Simulation summary

crystal & space group & system & theory & remark & result & lab value \\
\hline
Cd4S3Se & Pmm2 & - & HSE06 & - & theoretical band gap E$_{g}$ 1.85 eV & - \\
orthorhombic intermetallic La$_{2}$RhAu & No. 38 & - & PET-MAD-S 1.6 (machine-learned potential) & - & lowest Γ-point phonon frequency excluding acoustic modes (imaginary reported as negative) 47.91 1/cm & - \\
YInSc2Te2 & P4mm & - & PET-OMat-S (machine-learned potential) & - & heat of formation -0.62 eV per atom & - \\
monoclinic InGa$_{2}$BAsP$_{3}$ & No. 8 & - & PET-OMat-S (machine-learned potential) & - & bulk modulus K 74 GPa & - \\
orthorhombic Cd$_{2}$Zn$_{2}$SeTe$_{3}$ & No. 25 & - & r²SCAN & - & heat of formation -0.60 eV per atom & - \\
hexagonal titanium ruthenium phosphide (TiRu$_{6}$P$_{4}$) & No. 187 & - & rev-vdW-DF2 & - & theoretical band gap E$_{g}$ 0.00 eV & - \\
hexagonal lanthanum aluminum germanide (LaAlGe) & No. 187 & - & MS1 & - & mean density of states in a window of roughly ±0.2 eV centred on E$_{F}$ 0.181 states/eV per atom & - \\
hexagonal Lu & No. 194 & biaxial ε$_{∥}$ = +1%, (11$\bar{2}$0) plane & rev-vdW-DF2 & - & mean density of states in a window of roughly ±0.2 eV centred on E$_{F}$ 1.700 states/eV per atom; avg. Fermi velocity v$_{F}$ 2.927 10⁵ m/s; total energy per atom referenced to zero strain -1.771 meV per atom; half-trace of the in-plane stress tensor (compression negative) 0.976 GPa & - \\
tetragonal potassium gallium bromide (K$_{4}$GaBr$_{5}$) & No. 79 & - & HSE06+BSE & - & ground-state direct-exciton binding energy 1.318 eV; optical gap (lowest bright exciton) 3.031 eV; real part of the complex refractive index at 589 nm with excitonic effects 1.994 & - \\
α-VIr & No. 65 & - & r²SCAN & - & a 5.747 Å; b 6.737 Å; unit-cell parameter c 2.816 Å; calculated density 14.81 g/cm^3; mean nearest-neighbor separation 2.490 Å & a = 5.791, b = 6.756, c = 2.796 Å (diffraction, on the paper's own axes) \\
orthorhombic potassium rubidium fluoride (KRbF$_{4}$) & No. 65 & - & r²SCAN & - & calculated density 3.159 g/cm^3; mean nearest-neighbor separation 2.211 Å; mean Rb–neighbor distance (10 nearest neighbors) 2.822 Å; mean K–neighbor distance (10 nearest neighbors) 2.818 Å & - \\
tetragonal intermetallic Y$_{3}$Rh$_{2}$Ag & No. 123 & - & GGA-PBEsol & - & volume per atom 20.6 A^3/atom & - \\
tetragonal lanthanum palladium gallium nitride (LaPdGaN) & No. 129 & - & GGA-PBEsol & - & mean density of states in a window of roughly ±0.2 eV centred on E$_{F}$ 0.320 states/eV per atom; G$_{Hill}$ 50.80 GPa; Young's modulus E in the Hill approximation 134.2 GPa; elastic stiffness constant C$_{11}$ 154.9 GPa; elastic stiffness constant C$_{12}$ 111.0 GPa; elastic stiffness constant C$_{13}$ 93.49 GPa & - \\
BaS3 & Aea2 & - & r²SCAN & - & low-frequency dielectric constant 9.3 & - \\
monoclinic F & No. 12 & at p = 1.5 GPa & HSE06+D3 & without LO-TO splitting & ω$_{max}$(Γ) 1104 1/cm & - \\
monoclinic Zn$_{2}$Sn$_{2}$Sb$_{3}$P & No. 5 & - & LDA & - & volume per atom 27.7 A^3/atom & - \\
tetragonal intermetallic WAgGa$_{2}$ & No. 123 & - & PET-OMAD-S (machine-learned potential) & - & heat of formation 0.16 eV per atom & - \\
triclinic MgGa$_{2}$S$_{3}$Se & No. 1 & - & HSE06 & - & electron effective mass 0.25 m_e & - \\
magnetite (Fe$_{3}$O$_{4}$) & - & - & r²SCAN & - & theoretical band gap E$_{g}$ 0.00 eV & - \\
tetragonal beryllium mercury sulfide (BeHg$_{3}$S$_{4}$) & No. 121 & biaxial ε$_{∥}$ = -0.5%, (001) plane & HSE06 & without LO-TO splitting & ω$_{max}$(Γ) 498 1/cm & - \\
Mg4SSeTe2 & P3m1 & - & PET-OMAD-S (machine-learned potential) & - & G$_{Hill}$ 12.37 GPa; Young's modulus E in the Hill approximation 33.71 GPa; elastic stiffness constant C$_{11}$ 59.12 GPa; elastic stiffness constant C$_{12}$ 34.68 GPa; elastic stiffness constant C$_{13}$ 30.03 GPa; elastic stiffness constant C$_{33}$ 60.04 GPa & - \\
tetragonal lead scandium tantalum oxide (Pb$_{2}$ScTaO$_{6}$) & No. 123 & - & HLE17 & - & theoretical direct gap E$_{g}$,dir 2.196 eV & - \\
monoclinic Ga$_{4}$Al$_{2}$N$_{4}$SbP & No. 8 & biaxial ε$_{∥}$ = -1.5%, (100) plane & GGA-PBEsol & - & volume per atom 14.2 A^3/atom & - \\
orthorhombic ruthenium boride (RuB$_{2}$) & No. 59 & (010) plane strained biaxially by +1%, remaining dimensions unchanged & HSE06 & - & mean density of states in a window of roughly ±0.2 eV centred on E$_{F}$ 0.127 states/eV per atom & - \\